r2SCAN+rVV10 run on C17H12Cl2FeO (P-1) finished: theoretical bandgap energy = 1.95 eV
HSE06 hybrid DFT run on Fe4Te3Se (P1, #1) finished: theoretical bandgap energy = 1.50 eV
r2SCAN meta-GGA run on Zr6Cu5Ga (Immm, #71) finished: theoretical bandgap energy = 0.00 eV
HSE06 hybrid DFT run on TlIn4Br5 (Immm, #71) finished: theoretical bandgap energy = 1.72 eV
HSE06 hybrid DFT run on C8H13Br2NO4 (P21, #4) finished: theoretical bandgap energy = 4.58 eV
HSE06 hybrid DFT run on KGdS2 (R-3m) finished: theoretical bandgap energy = 3.24 eV; vs measured: KGdS2 (R-3m): optical gap 3.76 eV (at room temperature, from photoluminescence excitation spectra, on an Eu-doped single crystal)
HSE06 hybrid DFT run on CmCuZnP2 (P3m1, #156) finished: theoretical bandgap energy = 0.00 eV
HSE06 hybrid DFT run on AgSe2O5 (C2/c, #15) finished: theoretical bandgap energy = 1.68 eV
HSE06 hybrid DFT run on LaPd4Bi (F-43m, #216) finished: theoretical bandgap energy = 0.00 eV
HSE06 hybrid DFT run on CuNi2(SeO3)2Cl2 (C2/m) finished: theoretical bandgap energy = 3.53 eV
HSE06 hybrid DFT run on FeTc2F8 (P-1) finished: theoretical bandgap energy = 2.14 eV
HSE06 hybrid DFT run on magnesium diiodide (MgI2) (R-3m, #166) finished: theoretical bandgap energy = 4.21 eV
HSE06 hybrid DFT run on PdHfSe2 (P21/c, #14) finished: theoretical bandgap energy = 0.94 eV
HSE06 hybrid DFT run on silver chromium disulfide (AgCrS2) (R-3m, #166) finished: theoretical bandgap energy = 1.97 eV
GW (G0W0@r2SCAN) run on InGeTe3 (R-3, #148) finished: theoretical bandgap energy = 1.23 eV
r2SCAN+rVV10 run on BaYTe2 (R-3m) finished: theoretical bandgap energy = 0.00 eV
r2SCAN+rVV10 run on C12H18ClNO2 (P21, #4) finished: theoretical bandgap energy = 4.40 eV
HSE06 hybrid DFT run on C15H18O5 (P21) finished: theoretical bandgap energy = 3.67 eV
HSE06 hybrid DFT run on FrNpTe2 (P63/mmc, #194) finished: theoretical bandgap energy = 1.22 eV
r2SCAN+rVV10 run on HgCdPBr (Pmma, #51) finished: theoretical bandgap energy = 1.98 eV
HSE06 hybrid DFT run on Au4SiSb (P-1, #2) finished: theoretical bandgap energy = 0.00 eV
r2SCAN+rVV10 run on KCaPSe4 (P21/m) finished: theoretical bandgap energy = 1.88 eV
HSE06 hybrid DFT run on BaNdSn2S6 (Pmc21, #26) (remark: 4f levels left out) finished: theoretical bandgap energy = 0.97 eV
r2SCAN meta-GGA run on Sr2Np2O7 (P21/m, #11) finished: theoretical bandgap energy = 0.93 eV